formula & space group & system & functional & remark & result & experimental value \\
\hline
orthorhombic Rb2InGaH4 & Amm2 & in the unit cell of K2InGaH4 & PBEsol & without LO-TO splitting & highest Γ-point phonon frequency 1623 1/cm & - \\
rhombohedral AgInSeTe & R3m & - & PET-OMat-S (machine-learned potential) & - & elastic stiffness coefficient c44 6.05 GPa; VRH Poisson's ratio 0.360; longitudinal sound speed in the polycrystalline material 2.921 km/s; shear sound speed (polycrystalline) 1.366 km/s; θD^el 144.1 K & - \\
tetragonal Zr2CO & P4/mmm & - & TM & doubtful: the cell and its end members may not have kept one structure & E_mix (ref. ZrC and ZrO, both Fm-3m) -136.9 meV/atom & - \\
Be3ZnSe4 & P-43m & +1% biaxial strain in the (110) plane & M05-2X & - & computed bandgap 5.64 eV & - \\
fluorite-type PtGa2 & Fm-3m & +1% uniaxial strain along [001] & PBEsol & - & lowest zone-center optical phonon frequency (negative if imaginary) 165.3 1/cm; 300 K lattice-scattering resistivity in the basal plane 11.48 μΩ cm; e-ph resistivity at 300 K (I ∥ c) 10.92 μΩ cm; EPC constant λ 0.673; electron mean free path λ (300 K) 7.644 nm & unstrained PtGa2 (Fm-3m): resistivity 19.05 μΩ cm (single crystal, 293 K, four-probe) \\
orthorhombic MgScPt & Cmcm & -3% equibiaxial strain in (001) & r2SCAN & - & lowest zone-center optical phonon frequency (negative if imaginary) 64.68 1/cm & - \\
tetragonal CGe3 & P-4m2 & - & GFN1-xTB (tight binding) & - & elastic stiffness coefficient c44 50.20 GPa; VRH Poisson's ratio 0.290; Vickers hardness predicted by an empirical model 7.045 GPa; longitudinal sound speed in the polycrystalline material 5.497 km/s; shear sound speed (polycrystalline) 2.989 km/s; θD^el 376.9 K & - \\
tetragonal Cs2GeCl5Br & I4mm & - & PBEsol+D3 & - & volume per atom 29.7 A^3/atom & - \\
orthorhombic MgPb2S2Se & Immm & - & PBEsol & - & lowest zone-center optical phonon frequency (negative if imaginary) 55.61 1/cm & - \\
orthorhombic scandium(III) telluride & Immm & - & PBEsol & - & volume per atom 28.8 A^3/atom & Sc2Te3 (Fddd): volume 29.41 Å³/atom (298 K, diffraction) \\
hexagonal MnPd5 & P-62m & +2.25% [1-100]/[11-20] shear strain & TM & not the ground state & electronic DOS in a window of about ±0.2 eV centered on the Fermi energy 1.206 states/eV per atom; spin polarisation near the Fermi level 6.91 %; largest single-site spin moment (m_max) 3.946 μ_B & - \\
trigonal Cs2LiAlCl6 & P-3m1 & - & PBEsol & - & incompressibility 14 GPa & - \\
hexagonal Ru5Ni & P-6m2 & - & MACE-MPA-0 (machine-learned potential) & - & volume per atom 13.5 A^3/atom & - \\
Ba2MgB2O6 & C2/m & - & PBEsol & - & volume per atom 12.2 A^3/atom & Ba2MgB2O6 (R-3m): volume 12.38 Å³/atom (diffraction) \\
rhombohedral Mg2HgZn2Se5 & R3m & - & PBEsol & - & θD^el 214.3 K & - \\
tetragonal Co2Ni3Ag & P4/mmm & +1.5% equibiaxial strain in (001) & r2SCAN & - & a-axis length 2.610 Å; lattice constant c 10.46 Å; mass density 9.358 g/cm^3; mean nearest-neighbour distance 2.457 Å; shortest Ni–X distance (X in the first shell) 2.413 Å; distance from Ni to its farthest first-shell neighbor 2.739 Å & - \\
rhombohedral InAl3O6 & R-3 & - & LDA & - & volume per atom 9.8 A^3/atom & - \\
cubic Ba3MgO & Pm-3m & +1% equibiaxial strain in (001) & SevenNet-0 (machine-learned potential) & - & volume per atom 36.3 A^3/atom & - \\
orthorhombic Ta2NiIrPt2Zn2 & C222 & - & PBEsol & - & lowest zone-center optical phonon frequency (negative if imaginary) 68.20 1/cm & - \\
In4SSe & C2/m & - & PBEsol & - & volume per atom 25.4 A^3/atom & - \\
hexagonal SnSi3 & P-6m2 & in the unit cell of GeSi3 & HSE06 & - & electronic DOS in a window of about ±0.2 eV centered on the Fermi energy 0.093 states/eV per atom & - \\
cubic Ba2ZnSeO6 & Fm-3m & - & mBEEF & - & formation energy -1.95 eV per atom & - \\
Na2InGaSe4 & I-4 & at 0.5 GPa & r2SCAN-L & - & volume per atom 28.1 A^3/atom & - \\
beta-silicon nitride & P63/m & +1.12% [0001]/[11-20] shear strain & N12-SX & - & computed bandgap 6.08 eV & unstrained Si3N4 (amorphous): band gap 5.0 eV (approximate value) \\